TM run on chalcostibite copper antimony disulfide, -1.5% biaxial (001) strain at constant perpendicular cell length finished: calculated smallest valence-to-conduction band gap at the same k-point = 0.966 eV; vs measured: unstrained CuSbS2 (Pnma): smallest direct gap 1.45 eV (powder, diffuse reflectance)